DFT results

At the PET-OMat-S (machine-learned potential) level, the neutral point defect Se_Te in MgZnSeTe (R3m) (28-atom cell, from the pure elements) shows a formation energy of -0.84 eV. According to HSE06 hybrid DFT, the point defect Bi_As in In₄PAsSb₂ (P3m1) (1 in 4) (remark: doubtful: it includes the strain energy of another functional's geometry) has an energy of substitution of 0.72 eV. According to HSE03, the point defect Pt_Fe in full-Heusler Co₂FeSi (12.5% Pt) has a density of electronic states g(E) within roughly 0.4 eV on either side of the Fermi level of 0.127 states/eV per atom, a spin polarization near EF of 84.31 %, a net spin magnetisation per cell of 46 μ_B and a maximum site-projected spin moment of 3.331 μ_B. According to SOGGA, the (110) surface of Nb4Mo3Cr (P4/mmm) (9.0 Å film) (remark: doubtful: it includes the strain energy of another functional's geometry) has a surface energy of 2.91 J/m^2. According to PET-MAD-S 1.6 (machine-learned potential), the neutral point defect Vac_Sc in intermetallic ScRuGa (P6̄2m) (27-atom cell, from the pure elements) has a formation energy of 3.56 eV. According to DFT-LDA, a two-dimensional crystal of Pt₂Se₃Te (P2/m) (1 layer) has an EA of 4.98 eV. At the GGA-PBEsol level, Mg5MnS6 (C2/m) shows a modulus of rigidity (Hill average) of 52.77 GPa, an isotropic Young's modulus in the Voigt–Reuss–Hill (VRH) scheme of 129.8 GPa, a maximum site-projected spin moment of 4.329 μ_B and a Poisson's ratio (Hill) of 0.230. At the WC level, the point defect Ga_Hg in HgGeSe (P3m1) (25% Ga) shows a density of electronic states g(E) within roughly 0.4 eV on either side of the Fermi level of 0.298 states/eV per atom. At the SevenNet-l3i5 (machine-learned potential) level, the Sr₂ZnPBi (110) surface (Cmc2₁) (8.5 Å film) shows a surface energy of 0.56 J/m^2. At the BEEF-vdW level, the intermetallic Ti₄WCo₃ (110) surface (P4/mmm) (4.3 Å film) (remark: doubtful: it includes the strain energy of another functional's geometry) shows a surface energy of 2.12 J/m^2. According to GGA-PBEsol, the point defect Au_Si in CsCl-type RuSi (Pm3̄m) (1 in 16) (remark: doubtful) has an energy of substitution of 2.98 eV. According to HSE06 hybrid DFT, CuAgHgSiS₄ (I4̄) has a calculated band gap Eg of 1.40 eV. According to HSE12s, the intermetallic PdAuSn (110) surface (I4mm) (12.5 Å film) has a calculated band gap Eg of 0.00 eV. At the DFT-LDA level, the point defect Se_Ta in wolframite-type ScTaO₄ (P2/c) (1 in 4) shows a net spin magnetisation per cell of 0.975 μ_B and a maximum site-projected spin moment of 0.146 μ_B. At the HSEsol+SOC level, Ge₂STe (P2₁/m) shows a calculated band gap Eg of 0.73 eV. At the r2SCAN meta-GGA level, a neutral Co vacancy (next to 12 Ni) in Co3Ni7 (C2/m) (30-atom cell) shows a density of electronic states g(E) within roughly 0.4 eV on either side of the Fermi level of 0.972 states/eV per atom, a spin polarization near EF of -70.61 %, a net spin magnetisation per cell of 30.49 μ_B and a maximum site-projected spin moment of 2.067 μ_B. According to GGA-PBEsol, the point defect Te_Se (site 2 of 3) in Ba₂GeSe₄ (P2₁/m) (1 in 16) has an energy of substitution of 0.55 eV. According to optPBE-vdW, the intermetallic IrRh₂Zn (100) surface (I4/mmm) (5.7 Å film) has a workfunction of 5.31 eV. According to MS-B86bl, a sheet of SnGeS3 (P21/c) (1 layer) has a calculated band gap Eg of 2.23 eV. As measured, bulk SnGeS3 (P21/c) has a band gap of 2.23 eV. At the optB88-vdW level, the (10-10) surface of Y2MnGa3 (P63/mmc) (14.3 Å film) (remark: doubtful: it includes the strain energy of another functional's geometry) shows a surface energy of 1.29 J/m^2. At the HSE06 hybrid DFT level, the point defect Pb_In in magnesium indium fluoride (MgInF₅) (C2/c) (1 in 4) shows a calculated largest energy gap near the Fermi level of 3.187 eV, a calculated electronic gap between occupied and empty levels of 1.398 eV, a net spin magnetisation per cell of 1 μ_B and a maximum site-projected spin moment of 0.253 μ_B. At the GGA-PBEsol level, RuWNiCuAl₄ (Fmm2) shows an E_form of -0.36 eV/atom. According to r2SCAN meta-GGA, the point defect F_S (6-fold site) in niobium sulfide (Nb₃S₄) (P6₃/m) (1 in 16) has a lattice parameter a of 9.647 Å, a lattice constant c of 3.360 Å, a mean distance between the dopant and its 6 nearest neighbours of 2.649 Å and a volumetric strain based on volume per atom of -0.683 %. At the DFT-LDA level, the (010) surface of RbK2SnSb3 (Cm) (6.5 Å film) shows a workfunction of 2.87 eV.